DFT results

Within r²SCAN, Ag2HgZrSTe3 [#8] (remark: without LO-TO splitting) is found to have a highest-frequency Γ mode without LO–TO splitting of 365 1/cm.
ordered Cd0.8Hg0.2S0.2Se0.8 [#160] was studied in PET-OMat-S (machine-learned potential) (remark: without LO-TO splitting), where its highest-frequency Γ mode without LO–TO splitting equals 255 1/cm.
Within r²SCAN, Ba3SnS4 [Pmm2] (remark: without LO-TO splitting) is found to have a highest-frequency Γ mode without LO–TO splitting of 243 1/cm.
Within r²SCAN, B1 BaO ((001) plane strained biaxially by -0.5%) (remark: doubtful: two programs disagree under PBEsol; without LO-TO splitting) is found to have a highest-frequency Γ mode without LO–TO splitting of 117 1/cm. Experimentally, unstrained BaO (Fm-3m) has a highest zone-centre phonon of 146 cm⁻¹ (infrared TO mode).
Within HSEsol, Rb4SnP2 [#166] (remark: without LO-TO splitting) is found to have a highest-frequency Γ mode without LO–TO splitting of 338 1/cm.
Within GGA-PBEsol, Rb2AgAsF6 [Fm-3m] (on the lattice of Rb2NaAsF6) (remark: without LO-TO splitting) is found to have a highest-frequency Γ mode without LO–TO splitting of 496 1/cm.
SrTaP2O8 [#12] ((001) plane strained biaxially by -2%) was studied in PET-OMAD-S (machine-learned potential) (remark: without LO-TO splitting), where its highest-frequency Γ mode without LO–TO splitting equals 1172 1/cm.
ordered Sr0.5Ca0.5La2InN [#139] (uniaxially strained by +3.6% along [110], zero transverse strain) was studied in GGA-PBEsol (remark: without LO-TO splitting), where its highest-frequency Γ mode without LO–TO splitting equals 369 1/cm.
Within r2SCAN+D4, Ba4As2HBr [#166] (+3% biaxial strain in (0001), no Poisson relaxation) (remark: without LO-TO splitting) is found to have a highest-frequency Γ mode without LO–TO splitting of 587 1/cm.
Within r²SCAN, ZrTaSi [I4/mmm] (+4.5% shear strain between [001] and [100]) (remark: without LO-TO splitting) is found to have a highest-frequency Γ mode without LO–TO splitting of 355 1/cm.
Within GGA-PBEsol, InAl4As2Sb3 [Cm] (-1% uniaxial strain along [010]) (remark: without LO-TO splitting) is found to have a highest-frequency Γ mode without LO–TO splitting of 342 1/cm.
Within GGA-PBEsol, Ta2Pd [#139] (remark: without LO-TO splitting) is found to have a highest-frequency Γ mode without LO–TO splitting of 173 1/cm.
Within GGA-PBEsol, Ta2Ru [I4/mmm] (remark: without LO-TO splitting) is found to have a highest-frequency Γ mode without LO–TO splitting of 204 1/cm.
Within GGA-PBEsol, Sr4OSe3 [#47] (remark: without LO-TO splitting) is found to have a highest-frequency Γ mode without LO–TO splitting of 236 1/cm.
Within GGA-PBEsol, ordered Zn0.2Cd0.8S0.4Te0.6 [#160] (remark: without LO-TO splitting) is found to have a highest-frequency Γ mode without LO–TO splitting of 303 1/cm.
BaCu3In [#107] (at the lattice parameters of BaAg3In) was studied in PET-MAD-S 1.6 (machine-learned potential) (remark: without LO-TO splitting), where its highest-frequency Γ mode without LO–TO splitting equals 143 1/cm.
Within SevenNet-l3i5 (machine-learned potential), Ca6Ge2O [#225] (remark: without LO-TO splitting) is found to have a highest-frequency Γ mode without LO–TO splitting of 303 1/cm.
VW2Mo5 [I4/mmm] was studied in HSE (remark: without LO-TO splitting), where its highest-frequency Γ mode without LO–TO splitting equals 291 1/cm.
baddeleyite-type TiO2 (+3% biaxial strain in (001), no Poisson relaxation) was studied in HSE (remark: without LO-TO splitting), where its highest-frequency Γ mode without LO–TO splitting equals 800 1/cm. When unstrained TiO2 (rutile, P42/mnm) is measured, the highest zone-centre phonon is 826 cm⁻¹ (Raman-active B2g mode).
MgAs2O6 [#162] was studied in SevenNet-0 (machine-learned potential) (remark: without LO-TO splitting), where its highest-frequency Γ mode without LO–TO splitting equals 717 1/cm.
LaPtO4 [P-1] was studied in HSE (remark: doubtful: the run may have ended in a false, metastable or unconverged electronic or spin state; without LO-TO splitting), where its highest-frequency Γ mode without LO–TO splitting equals 1048 1/cm.
ordered Ge0.5Si2.5C [#25] (ε_[100] = +2.4%, uniaxial) was studied in GFN1-xTB (tight binding) (remark: without LO-TO splitting), where its highest-frequency Γ mode without LO–TO splitting equals 541 1/cm.
Within HSE12s, L12 TiIr3 (remark: without LO-TO splitting) is found to have a highest-frequency Γ mode without LO–TO splitting of 209 1/cm.
Within HSEsol, SiC [P3m1] (-1.5% biaxial strain in the (11-20) plane) (remark: without LO-TO splitting) is found to have a highest-frequency Γ mode without LO–TO splitting of 998 1/cm. When unstrained SiC (3-layer polytype, F-43m) is measured, the highest zone-centre phonon is 795 cm⁻¹ (Raman).